SrPbPBr, sheet
functional: PBEsol
remark: without LO-TO splitting
highest zone-center phonon frequency: 277 cm-1

CdCl2 (R-3m, rhombohedral), +3% shear deformation between [1-100] and [0001]
functional: optB88-vdW
remark: without LO-TO splitting
highest zone-center phonon frequency: 225 cm-1

In3BP2As2 (Pmm2, orthorhombic)
functional: PBEsol
remark: without LO-TO splitting
highest zone-center phonon frequency: 583 cm-1

L12 Ag3In
functional: r2SCAN
remark: without LO-TO splitting
highest zone-center phonon frequency: 149 cm-1

SrZrC4 (C2/m, monoclinic)
functional: PET-OMat-S (machine-learned potential)
remark: without LO-TO splitting
highest zone-center phonon frequency: 1624 cm-1

wurtzite SiGe, (0001) in-plane biaxial strain of +3.6%
functional: Tersoff (force field)
remark: without LO-TO splitting
highest zone-center phonon frequency: 429 cm-1
lab value: Si0.5Ge0.5 (diamond-type random alloy, Fd-3m): highest zone-centre phonon 490 cm⁻¹ (film, 300 K, Raman scattering)

elpasolite Cs2NaYBr6
functional: MACE-MPA-0 (machine-learned potential)
remark: without LO-TO splitting
highest zone-center phonon frequency: 189 cm-1

LiNbO3-type MnSnO3
functional: PET-OMat-S (machine-learned potential)
remark: without LO-TO splitting
highest zone-center phonon frequency: 628 cm-1